rock-salt BrRb, uniaxially strained by -3% along [001] / PBE+D3(BJ) / calculated energy gap: 4.39 eV; vs experiment: unstrained BrRb (rock salt, Fm-3m): band gap = 7.2 eV (mostly low-temperature values)
CoCuNiPt in Pmmm, No. 47 / optB88-vdW (remark: doubtful) / mean Fermi speed: 2.321 10⁵ m/s
L12 TiZn3 in Pm-3m / WC / bulk modulus B0: 122 GPa
hexagonal La₂O₂S in P3̄m1, No. 164, +2.4% biaxial strain parallel to (112̄0), zero out-of-plane strain / DFT (PBEsol) (remark: without LO-TO splitting) / highest Γ-point phonon frequency: 388 cm^-1
CGe, 2D slab / DFT (PBEsol) / calculated minimum vertical band gap: 2.094 eV
ordered TaAs₀.₅P₀.₅ in Imm2, No. 44, (001) biaxial strain, ε = +1% / DFT (PBE) / longest P bond length in the first coordination shell: 2.584 angstrom / (001) out-of-plane strain: -0.932 %
ordered W₀.₅Mo₀.₅SSe in P6̄m2, No. 187 / PBE+D3(BJ) / calculated energy gap: 0.83 eV; vs experiment: W0.5Mo0.5SSe (alloy, P63/mmc): optical gap = 1.74 eV (nanostructure, UV-Vis absorbance)
ordered In₀.₇₅Ga₀.₂₅Se₀.₇₅S₀.₂₅ in P3m1, No. 156, (0001) biaxial strain, ε = -0.5% / PBE+D3(BJ) / lattice parameter a: 3.908 angstrom / c: 16.35 angstrom / ρ_calc: 5.246 g cm⁻³ / average nearest-neighbor distance: 2.582 angstrom / shortest In–neighbor distance in the first coordination shell: 2.541 angstrom / longest In bond length in the first coordination shell: 2.785 angstrom
NaScHf2O6 in I-42m / DFT (PBEsol) / directionally averaged hole effective mass (harmonic mean): 1.196 mₑ
O₃SrTi in R3m, No. 160 / rigid-ion Morse (force field) (remark: doubtful) / mean atomic volume: 12.1 Å³ per atom; vs experiment: O3SrTi (Pm-3m): volume = 11.85 Å³/atom (diffraction)
Al₂CuRu in P4/mmm, No. 123, (100) biaxial strain, ε = -1% / DFT (PBE) / c: 5.665 angstrom / ρ_calc: 6.804 g cm⁻³ / average nearest-neighbor distance: 2.580 angstrom / shortest Al–neighbor distance in the first coordination shell: 2.569 angstrom / longest Al bond length in the first coordination shell: 3.100 angstrom / (100) out-of-plane strain: 1.012 %
Al₂InLa₂Sb in Imm2, No. 44, (001) biaxial strain, ε = -2% / DFT (PBEsol) / longest Al bond length in the first coordination shell: 2.640 angstrom / (001) out-of-plane strain: 1.605 %
O₉Pb₃Ti₂Zr in Pmm2, No. 25, +2% biaxial strain parallel to (100), zero out-of-plane strain / PET-MAD-S 1.6 (machine-learned potential) / strain energy: 7.145 meV per atom / mean in-plane stress σ∥ (positive = tensile): 3.937 GPa
ordered Ge₀.₅Sn₀.₅S₀.₅Te₀.₅ in P4/mmm, No. 123 / DFT (r2SCAN) / lattice parameter a: 4.248 angstrom / c: 5.835 angstrom / ρ_calc: 5.535 g cm⁻³ / average nearest-neighbor distance: 2.918 angstrom / shortest Sn–neighbor distance in the first coordination shell: 2.918 angstrom / longest Sn bond length in the first coordination shell: 3.004 angstrom
anti-Ruddlesden-Popper OSb₂Sr₄, fixed Sr₄Bi₂O cell / HSE06@PBE / calculated minimum vertical band gap: 1.859 eV
Ca₂O₆SiTi in P4/mmm, No. 123 / SevenNet-l3i5+D3(BJ) (machine-learned potential) (remark: without LO-TO splitting) / highest Γ-point phonon frequency: 860 cm^-1
BiHfLiO₆Ti in F4̄3m, No. 216 / DFT (PBEsol) (remark: doubtful) / directionally averaged hole effective mass (harmonic mean): 1.609 mₑ
InMnY₄ in F4̄3m, No. 216 / DFT (PBE) / total magnetic moment per atom: 0.27 μB/atom
F₅Li₂V in C2/c, No. 15 / PBE+U / mean atomic volume: 11.1 Å³ per atom
KSbS2 in C2/c, +3.38% shear strain between [001] and [010] / DFT (r2SCAN) / average nearest-neighbor distance: 2.628 angstrom / shortest K–neighbor distance in the first coordination shell: 3.202 angstrom / longest K bond length in the first coordination shell: 3.257 angstrom
ordered Sn₀.₁Si₀.₉ in I4̄, No. 82, fixed GeSi₉ cell / DFT (LDA) (remark: doubtful) / electron effective mass m*: 0.25 mₑ
C₇Ge₃Sn₂ in P3m1, No. 156 / rSCAN / electronic DOS in a window of about ±0.4 eV centered on the Fermi energy: 0.117 states/eV per atom
S₇SeTiW₃ in P3m1, No. 156 / rev-vdW-DF2 / formation energy per atom: -0.99 eV/atom
ordered SrHf₀.₅Ti₀.₅O₃ in Amm2, No. 38, (100) biaxial strain, ε = -3% / DFT (PBE) / longest Sr bond length in the first coordination shell: 3.015 angstrom / (100) out-of-plane strain: 1.782 %